Simulation summary

| Formula | Symmetry | System | Method | Remark | Result | observed |
|---|---|---|---|---|---|---|
| scheelite-type BaMoO₄ | - | substitutional Fe impurity at the Mo site, 1 in every 4 substituted | DD-RSH-CAM | - | theoretical widest DOS gap near the Fermi level E_F 5.172 eV; theoretical energy gap between occupied and unoccupied states 5.172 eV; total magnetic moment per cell 2 Bohr magnetons; largest local magnetic moment (spin contribution) 3.075 Bohr magnetons | BaMoO4 (I41/a): optical gap 4.43 eV (at an unstated temperature, by optical absorption, on a single crystal) |
| CsC₂N₅ | C2/c, monoclinic | substitutional Ge impurity at the C site (3-fold site), 6.25% Ge substitution | WC | - | theoretical widest DOS gap near the Fermi level E_F 2.689 eV; theoretical energy gap between occupied and unoccupied states 2.689 eV | - |
| Pb3ZnSTe3 | Amm2 | - | GGA-PBEsol | - | theoretical widest DOS gap near the Fermi level E_F 0.566 eV; theoretical energy gap between occupied and unoccupied states 0.566 eV | - |
| InSeO3F | P21/m | - | HSE | - | theoretical widest DOS gap near the Fermi level E_F 4.410 eV; theoretical energy gap between occupied and unoccupied states 4.410 eV | - |
| Al₇PSb₆ | I4̄m2, tetragonal | - | DD-r2SCANH | - | theoretical widest DOS gap near the Fermi level E_F 1.556 eV; theoretical energy gap between occupied and unoccupied states 1.556 eV | - |
| MgZn₂Te₃ | I4̄m2, tetragonal | - | TM | - | theoretical widest DOS gap near the Fermi level E_F 1.740 eV; theoretical energy gap between occupied and unoccupied states 1.740 eV | - |
| scheelite LuVO₄ | - | substitutional Au impurity at the vanadium site, 25% Au substitution | AM05 | - | theoretical widest DOS gap near the Fermi level E_F 0.975 eV; theoretical energy gap between occupied and unoccupied states 0.975 eV | undoped LuVO4 (I41/amd): band gap 3.87 eV (luminescence excitation spectra) |
| Ga₃BP₄ | Amm2, orthorhombic | substitutional In impurity at the B site, 1 in every 4 substituted | GW (G0W0 from r2SCAN) | - | theoretical widest DOS gap near the Fermi level E_F 1.866 eV; theoretical energy gap between occupied and unoccupied states 1.866 eV | - |
| BaNiO₃ | P6₃mc, hexagonal | substitutional Ta impurity at the Ba site, 1 in every 6 substituted | TASK | - | theoretical widest DOS gap near the Fermi level E_F 1.227 eV; theoretical energy gap between occupied and unoccupied states 1.227 eV | - |
| RhSbO₄ | P2₁/c, monoclinic | - | DSH | - | theoretical widest DOS gap near the Fermi level E_F 3.234 eV; theoretical energy gap between occupied and unoccupied states 3.234 eV | - |
| W3Mo2S7Se3 | Cm | N substituting for S (site 5 of 7), 1 in 14 | HSE06+D3(BJ) | - | theoretical widest DOS gap near the Fermi level E_F 0.858 eV; theoretical energy gap between occupied and unoccupied states 0.000 eV | - |
| ordered AgSn₀.₅Si₀.₅Te₂ | Fmm2, orthorhombic | substitutional Cu impurity at the Sn site, 1 in every 4 substituted | HSE | - | theoretical widest DOS gap near the Fermi level E_F 0.609 eV; theoretical energy gap between occupied and unoccupied states 0.000 eV | - |
| YInV₂O₈ | I4̄m2, tetragonal | substitutional Sn impurity at the vanadium site (site 2 of 2), 1 in every 6 substituted | DD-r2SCANH | - | theoretical widest DOS gap near the Fermi level E_F 4.044 eV; theoretical energy gap between occupied and unoccupied states 0.849 eV; total magnetic moment per cell 1 Bohr magnetons; largest local magnetic moment (spin contribution) 0.402 Bohr magnetons | - |
| ordered Sr₀.₅Ca₀.₅Y₂S₄ | R3m, rhombohedral | neutral S vacancy (next to 1 Sr and 3 Y), supercell size: 28 atoms | HSE | - | theoretical widest DOS gap near the Fermi level E_F 2.316 eV; theoretical energy gap between occupied and unoccupied states 1.020 eV | - |
| PbMn₂Br₆ | - | substitutional Te impurity at the Br site (next to 3 Mn) in a sheet, 1 in every 18 substituted | r2SCAN+rVV10 | - | theoretical widest DOS gap near the Fermi level E_F 1.942 eV | - |
| Al₄CO₄ | Cmc2₁, orthorhombic | - | PBEsol+D3(BJ) | - | theoretical widest DOS gap near the Fermi level E_F 3.883 eV; theoretical energy gap between occupied and unoccupied states 3.883 eV | - |
| 1T-SnSe₂ | P3̄m1, trigonal | - | LDA (VWN) | - | theoretical widest DOS gap near the Fermi level E_F 0.481 eV; theoretical energy gap between occupied and unoccupied states 0.481 eV | band gap 1.31 eV (indirect absorption edge at 5-300 K) |
| YScN2 | C2/m | - | evGW@r2SCAN | - | theoretical widest DOS gap near the Fermi level E_F 0.682 eV; theoretical energy gap between occupied and unoccupied states 0.682 eV | - |
| IrGaS | Pmn2₁, orthorhombic | - | HSE | - | theoretical widest DOS gap near the Fermi level E_F 1.267 eV; theoretical energy gap between occupied and unoccupied states 1.267 eV | - |
| stannite Cu₂CdGeSe₄ | - | substitutional In impurity at the Cu site, 1 in every 8 substituted | HSE | - | theoretical widest DOS gap near the Fermi level E_F 0.396 eV; theoretical energy gap between occupied and unoccupied states 0.000 eV | undoped Cu2CdGeSe4 (I-42m): band gap 1.14 eV (powder, external quantum efficiency edge) |
| NaBrF₂ | P6₃/mmc, hexagonal | - | LDA | - | theoretical widest DOS gap near the Fermi level E_F 1.232 eV; theoretical energy gap between occupied and unoccupied states 1.232 eV | - |
| Li₅NBr₂ | Immm, orthorhombic | neutral N-on-Br antisite, supercell size: 40 atoms | HSE | doubtful | theoretical widest DOS gap near the Fermi level E_F 1.409 eV | - |
| Mn3WO6 | R-3 | neutral Mn interstitial, 40-atom cell | HSE | not the ground state | theoretical widest DOS gap near the Fermi level E_F 1.594 eV; theoretical energy gap between occupied and unoccupied states 1.594 eV; total magnetic moment per cell 63 Bohr magnetons; largest local magnetic moment (spin contribution) 4.392 Bohr magnetons | - |
| BeCd4Te5 | I-4 | Se substituting for Te (next to 4 Cd), 1 in 20 | r²SCAN | - | theoretical widest DOS gap near the Fermi level E_F 1.535 eV; theoretical energy gap between occupied and unoccupied states 1.535 eV | - |